How well do first-principles methods describe CaMg2 (P63/mmc)?

Poisson's ratio. Calculations give 0.21 with DFT-r2SCAN and 0.299 with PET-OMat-S (machine-learned potential). Experiment gives 0.22 (single crystal, from measured single-crystal elastic constants).

Lattice constant c. Calculations give 9.992 Å with SCAN, 9.932 Å with DFT-PBEsol, 10.02 Å with DFT-r2SCAN, 9.977 Å with optB88-vdW, 10 Å with vdW-DF-cx, 10.06 Å with r2SCAN+rVV10, 10.07 Å with DFT-PBE, 10.21 Å with DFT-HSE06, 10.26 Å with PBE0, 10.05 Å with HSE06+D3, 10 Å with revTPSS, 9.843 Å with DFT (LDA), 9.97 Å with optB86b-vdW and 10.21 Å with HSEsol. Experiment gives 10.12 Å (C14) and 10.2 Å (C14).

Formation energy. Calculations give -0.132 eV/atom with DFT-r2SCAN, -0.122 eV/atom with rVV10, -0.118 eV/atom with AM05, -0.122 eV/atom with r2SCAN0, -0.113 eV/atom with PET-OMat-S (machine-learned potential), -0.146 eV/atom with optB88-vdW, -0.12 eV/atom with DFT-PBEsol, -0.111 eV/atom with SevenNet-0 (machine-learned potential), -0.122 eV/atom with PBE0, -0.124 eV/atom with DFT-PBE, -0.128 eV/atom with DFT-HSE06, -0.129 eV/atom with BEEF-vdW, with its ensemble's spread, -0.116 eV/atom with MS2 and -0.134 eV/atom with vdW-DF-cx. In the lab it is -40.2 kJ/mol, or -0.139 eV/atom (formation enthalpy, Laves phase, 298 K, Sn solution calorimetry).

C33. Calculations give 70 GPa with DFT-r2SCAN and 49.91 GPa with PET-OMat-S (machine-learned potential). In the lab it is 65.5 GPa (single crystal, single-crystal measurement).

C12. Calculations give 22.62 GPa with PET-OMat-S (machine-learned potential) and 17.7 GPa with DFT-r2SCAN. In the lab it is 17.6 GPa and 15.9 GPa (hexagonal, single crystal, 298 K, adiabatic).

C11. Calculations give 51.33 GPa with PET-OMat-S (machine-learned potential) and 65.3 GPa with DFT-r2SCAN. In the lab it is 61.2 GPa and 56.25 GPa (hexagonal, single crystal, 298 K, adiabatic).

Debye temperature. Calculations give 306.4 K with PET-OMat-S (machine-learned potential) and 390 K with DFT-r2SCAN. Experiment gives 426 K (from elastic constants).

C13. Calculations give 12.8 GPa with DFT-r2SCAN and 16.93 GPa with PET-OMat-S (machine-learned potential). In the lab it is 15 GPa (single crystal, single-crystal measurement).

Melting point. Calculations give 1076 K with PET-MAD, by thermodynamic integration, by a universal potential. Experiment gives 714 °C, or 987 K (C14), 990 K (solid-liquid transition in laser-flash runs on cooling) and 988 K.

C44. Calculations give 19.2 GPa with DFT-r2SCAN and 11.49 GPa with PET-OMat-S (machine-learned potential). Measurements give 18.05 GPa (hexagonal, single crystal, 298 K, adiabatic) and 19.2 GPa.